Calculated properties

| crystal | space group | observed | theory | ΔHf [eV/atom] |
|---|---|---|---|---|
| Cs2GeO2Se | P2_1/m | - | r2SCAN+rVV10 | -1.64 |
| Co2FeGa | Fm-3m | formation enthalpy = -103 kJ/mol (give or take 0.027, at 298 K, by direct synthesis calorimetry) | DFT (r2SCAN) | -0.25 |
| SeO2 | P4_2/mbc | formation enthalpy = -225.4 kJ/mol (298 K) | r2SCAN+rVV10 | -0.75 |
| TiNb3C4 | Cmmm | - | DFT (r2SCAN) | -0.74 |